Within r2SCAN meta-GGA, Al2In4PAs5 (P1) is found to have a volume of 26.0 Å³/atom.

ordered Si0.5Ge0.3Sn0.2 (Cm) was studied in PET-OMAD-S (machine-learned potential), where its volume equals 23.3 Å³/atom.

Ru4Ni (Immm) was studied in PET-OMat-S (machine-learned potential), where its volume equals 13.3 Å³/atom.

Ta4TiNb4 (Fmmm) was studied in HSE06 hybrid DFT, where its volume equals 17.9 Å³/atom.

Within DFT (PBEsol), ordered Ta0.2Nb0.8Ru (P4/m) is found to have a volume of 15.5 Å³/atom.

In experiments on ZrTe (P-6m2), the volume is 23.68 Å³/atom (diffraction). ZrTe (zirconium monotelluride) (P4/nmm) was studied in r2SCAN+D3(BJ), where its volume equals 25.1 Å³/atom.

Pd2Ni2AsP (P4mm) was studied in PET-OMat-S (machine-learned potential), where its volume equals 13.7 Å³/atom.

K3ScF6 (C2/m) was studied in r2SCAN+rVV10, where its volume equals 16.9 Å³/atom.

Within SevenNet-0 (machine-learned potential), Zr4VIrGa2 (I4/mmm) is found to have a volume of 18.6 Å³/atom.

PdNb2S6 (C2/m) was studied in rev-vdW-DF2, where its volume equals 19.1 Å³/atom.

Bi3SbS2Se2Te2 (Pm) was studied in PET-OMat-S+D3(BJ) (machine-learned potential), where its volume equals 28.9 Å³/atom.

CaMnF6 (Fm-3m) was studied in PET-OMat-S (machine-learned potential), where its volume equals 17.3 Å³/atom.

Within MACE-MPA-0 (machine-learned potential), Rb4Cd4O2SeS3 (P1) is found to have a volume of 26.9 Å³/atom.

Within BEEF-vdW, Cs6KNaS4 (I-42m) is found to have a volume of 43.7 Å³/atom.

Cs3AlGa2Bi3H3 (R3) was studied in SevenNet-l3i5 (machine-learned potential), where its volume equals 32.3 Å³/atom.

LaYO3 (lanthanum yttrium oxide) (R-3) was studied in r2SCAN meta-GGA, where its volume equals 16.0 Å³/atom.

Experimentally, ZnV2O6 (C2) has a volume of 11.07 Å³/atom (diffraction). brannerite-type ZnV2O6 (C2/m) was studied in DFT (PBEsol), where its volume equals 10.9 Å³/atom.

MnPdNi (P-6m2) was studied in r2SCAN meta-GGA, where its volume equals 13.4 Å³/atom.

Within DFT (PBEsol), Pt4Zn2CdAl (Amm2) is found to have a volume of 14.8 Å³/atom.

Zn4Se2STe (I-42m) was studied in r2SCAN meta-GGA, where its volume equals 23.0 Å³/atom.

Within r2SCAN meta-GGA, KNaCdPbS4 (C2) is found to have a volume of 27.5 Å³/atom.

Within r2SCAN meta-GGA, BaSr3Ag4As2Sb2 (Cm) is found to have a volume of 27.6 Å³/atom.

Ni2ZnSn4 (C2/m) was studied in MACE-MPA-0 (machine-learned potential), where its volume equals 20.2 Å³/atom.

Ag2ZnSiSe2Te2 (Fmm2) was studied in r2SCAN meta-GGA, where its volume equals 27.0 Å³/atom.